Simulation summary

Crystal; Space group; Case; experiment; Theory; Remark; Calculated band gap E_g [eV]
mercury telluride; #194; at 2 GPa; HgTe (F-43m) at ambient pressure: band gap 0.0 eV (300 K); HISS; doubtful: it relaxed to a cell whose proportions differ from the given one's by over 8%; 0.00
Cu2HfSe3; #12; -; -; hybrid DFT (HSE06); -; 1.46
Cu2HgSiS2TeSe; #1; -4.5% biaxial strain in the (001) plane; -; rSCAN; -; 0.74
Pb6Cd4Se4TeS5; #6; -; -; hybrid DFT (HSE06); -; 0.85
FeMgIn3; #221; -; -; GW (G0W0@PBEsol); "not the ground state; doubtful"; 0.00
Au2Pb5; R-3m; -; -; hybrid DFT (HSE06); -; 0.00
Pd8Sn3Pb; Pm; -; -; DFT-PBEsol; -; 0.00
Nb3NiO8; Cm; -; -; hybrid DFT (HSE06); -; 0.00
Li5MnPt6; #71; -; -; HSE12; not the ground state; 0.00
H4MnAs3NS6; #146; +0.75% biaxial strain in the (0001) plane; unstrained H4MnAs3NS6 (R3): band gap 2.08 eV (optical absorption edge); DFT-PBEsol; -; 0.87
Ba2SrI6; #189; -1.6% uniaxial strain along [11-20]; -; vdW-DF-cx; -; 2.99
manganese disulfide; #164; +1.2% biaxial strain in the (0001) plane; unstrained MnS2 (Pa-3): band gap 2.0 eV (approximate value quoted from Zhou et al.); hybrid DFT (HSE06); -; 0.00
Gd2CN2O2; #164; on the lattice of Ho2CN2O2; -; DFT-PBEsol; -; 3.01
Mg2SiS4; #164; -1% uniaxial strain along [11-20]; -; DFT-PBEsol; -; 2.23
LaBiAl2O6; #164; on the lattice of LaYAl2O6; -; WC; -; 2.17
Fe5Al2; #166; -; -; PBEsol+DMFT; -; 0.00
AsNS2Cl6; #71; -; -; GW (G0W0@HSE06); -; 3.90
Ru3OsTe4Se4; #12; -; -; hybrid DFT (HSE06); -; 0.56
RuAg2O2F4; #12; -1% biaxial strain in the (010) plane; -; TPSSh; -; 1.58
K2NiF4-type strontium orthostannate; #139; at 3 GPa; Sr2SnO4 (Cmce) at ambient pressure: optical gap 4.6 eV (roughly, at an unstated temperature, by optical absorption); LAK; -; 3.91
Au3Ni5; #119; no spin; -; HISS; -; 0.00
HfSn3O8; #3; at 12 GPa; -; HSE06@PBE; -; 4.64
In2Al4PSb5; #156; on the lattice of In2Ga4PSb5; -; DFT (r2SCAN); doubtful: the gap is so narrow that the bands may be crossed or inverted; 0.07
iron diboride; #59; -; -; hybrid DFT (HSE06); -; 0.00
Cd3Sn2Se2Te3; #12; +0.75% biaxial strain in the (001) plane; -; hybrid DFT (HSE06); -; 0.00
Nb5C4N; #166; at 5 GPa; -; DFT (r2SCAN); -; 0.00
aluminum tetraoxycarbide; #36; -; -; HSE06@PBE; -; 5.14
AgNCO; #8; -; -; RS-DDH+SOC; -; 4.79
Au2Bi2O2SSe; P4mm; -; -; GW (G0W0@r2SCAN); -; 0.49
Tl2WBr6; Fm-3m; -; -; AM05; -; 0.00
CsNa2TaSe3O; #8; at 2 GPa; -; GW (G0W0@HSE06); -; 4.69
Pt5Si; #189; -; -; AM05; -; 0.00